First-principles data

BeTlSbCl6 in P3, sheet, 2 layers by rev-vdW-DF2 (remark: doubtful) → electron affinity (EA) 2.1 eV
HPbOI, sheet by HSE06 → electron affinity (EA) 2.8 eV
Au$_9$Mg$_2$ in No. 2, neutral Mg vacancy, 33-atom cell, Mg-rich by HSE06 (remark: doubtful: it includes the strain energy of another functional's geometry) → formation enthalpy 2.2 eV
InTe in R-3m, sheet, 2 layers by HSEsol → computed smallest direct gap 1.536 eV, hole conductivity effective mass (directional harmonic mean) 2.314 mₑ; vs experiment: InTe (P63/mmc): band gap = 1.8 eV (film, 2 layers, scanning tunnelling spectroscopy)
Ni$_{15}$PtCo$_4$ in No. 123, substitutional Pd on the Co site (site 2 of 2), 12.5% Pd by r2SCAN → D(E) averaged from about 0.4 eV below to about 0.4 eV above E$_F$ 1.052 states/eV per atom, DOS spin polarization near E$_F$ -73.06 %, total spin moment per cell 36.98 μ_B, largest local magnetic moment (spin contribution) 2.070 μ_B
ordered In$_{0.125}$Ga$_{0.625}$Al$_{0.25}$P in No. 6, neutral Al-on-Ga antisite defect (site 1 of 5), 32-atom cell, from the pure elements by HSE06 (remark: doubtful: it includes the strain energy of another functional's geometry) → formation enthalpy -0.5 eV
Cs$_3$TeO$_3$F$_3$ in No. 146, substitutional S on the O site, 1 in 9 by DD-PBE0 → computed largest gap near E$_F$ 5.699 eV, computed E$_{LUMO}$ − E$_{HOMO}$ 5.699 eV
Ga$_5$Co in No. 140, substitutional Al on the Ga site (2-fold site), 1 in 20 by PBEsol → D(E) averaged from about 0.4 eV below to about 0.4 eV above E$_F$ 0.386 states/eV per atom
Fe2Te in P-3m1, In substituting for Fe (10-fold site), 1 in 16 by PET-OMat-S (machine-learned potential) (remark: doubtful: it includes the strain energy of another functional's geometry) → substitution energy E$_{sub}$ 0.9 eV
CuRb$_4$Si$_2$O$_7$ in No. 2, neutral O vacancy (site 4 of 4), 28-atom cell by PBEsol (remark: doubtful: the moment doesn't fit the electron count, so bands are partly filled on this k-mesh) → total spin moment per cell 1.34 μ_B, largest local magnetic moment (spin contribution) 0.408 μ_B
Bi2Se3O10 in C2/c by B3PW91 → computed largest gap near E$_F$ 5.433 eV, computed E$_{LUMO}$ − E$_{HOMO}$ 5.433 eV
Pt4Zn3Ga in I4/mmm by r2SCAN → length of lattice vector a 4.021 Å, lattice parameter c 14.12 Å, volumetric mass density 15.21 g/cm³, average nearest-neighbor distance ⟨d$_{NN}$⟩ 2.666 Å, minimum distance between any two atoms 2.661 Å
Ni$_2$Ta$_3$ in No. 139, (1 1 0) surface plane, 8.9 Å film by r2SCAN+rVV10 → surface energy 2.9 J m-2
Zr4SiC2 in P21/m, neutral Si-on-C antisite, 28-atom cell, from the pure elements by r2SCAN → formation enthalpy 2.0 eV
Pd$_3$Pt$_2$Fe$_4$ in No. 12 by LDA → D(E) averaged from about 0.2 eV below to about 0.2 eV above E$_F$ 0.814 states/eV per atom, DOS spin polarization near E$_F$ -54.58 %, largest local magnetic moment (spin contribution) 2.910 μ_B
Bi3TeSe3 in P21/m, (010) surface, 6.1 Å film by r2SCAN → D(E) averaged from about 0.2 eV below to about 0.2 eV above E$_F$ 0.281 states/eV per atom